DFT results

| crystal | symmetry | system | theory | remark | result | measured |
|---|---|---|---|---|---|---|
| SrZrO3 (SZO) | P4mm | on the lattice of SrTiO3 | r2SCAN+rVV10 | - | calculated smallest direct gap 4.106 eV | - |
| antifluorite rubidium sulfide | - | - | LDA | - | mean electron mass 0.32 m_e | - |
| ScNbSe4 | P-6m2 | - | PBE+D3(BJ) | - | energy of formation -0.93 eV/atom | - |
| Nb2CN | P3m1 | - | PBE | - | density of states within about 0.2 eV of the Fermi level 0.700 states/eV per atom; mean Fermi velocity 3.317 10⁵ m/s; Drude plasma energy (mean over directions) 4.796 eV; Drude plasma energy (in the basal plane) 3.647 eV; Drude plasma energy (along c) 6.511 eV; resistivity times mean free path, ρλ (mean over directions) 8.978 10⁻¹⁶ Ω m² | - |
| NaGe3P3 | Pmc21 | -3% biaxial strain in the (001) plane | HSE03 | doubtful: the step to a band edge, which was taken from another method's bands, may not hold here | calculated smallest direct gap 2.227 eV | - |
| Al2GaIn2Sb5 | Cm | -4.5% biaxial strain in the (001) plane, other dimensions held | PET-MAD-S 1.6 (machine-learned potential) | - | energy relative to the unstrained cell 47.26 meV/atom; mean in-plane stress, positive in tension -5.881 GPa | - |
| BiFeSrBaO6 | F-43m | at 8 GPa | optB86b-vdW | not the ground state; doubtful | density of states within about 0.2 eV of the Fermi level 0.288 states/eV per atom; spin polarisation near the Fermi level -81.67 % | - |
| SiO2 (silica) | P6322 | at 2 GPa | PBE | - | volume 15.4 Å³/atom | SiO2 (P3121) at ambient pressure: volume = 12.56 Å³/atom (diffraction) |
| V3Ba3C2O12 | P-62m | - | PBE+U | - | largest spin moment on one atom 1.680 μB | - |
| Sn4SSeTe2 | Pm | - | rev-vdW-DF2 | - | volume 29.8 Å³/atom | - |
| SnMgPb3S5 | I4mm | +3% biaxial strain in the (100) plane | LDA | doubtful: the gap is so narrow that the bands may be crossed or inverted | calculated band gap 0.06 eV | - |
| NbTiPb2O6 | Pmm2 | - | WC | - | density of states within about 0.2 eV of the Fermi level 0.241 states/eV per atom | - |
| SrSi2 (strontium disilicide) | R-3m | - | LDA | doubtful: it includes the strain energy of another functional's geometry | energy of formation -0.41 eV/atom | SrSi2 (I41/amd): formation enthalpy = -120.9 kJ/mol, or -0.4177 eV/atom (298 K, Knudsen effusion mass spectrometry and weight loss) |
| Hf2InLiO6 | Pmm2 | - | MACE-MPA-0 (machine-learned potential) | - | energy of formation -2.77 eV/atom | - |
| H4MnO2Cl2 | C2/m | - | HSEsol | - | calculated band gap 4.89 eV | - |
| InCl3 (indium(III) chloride) | - | 2D sheet | PW91 | - | electron affinity 4.50 eV | - |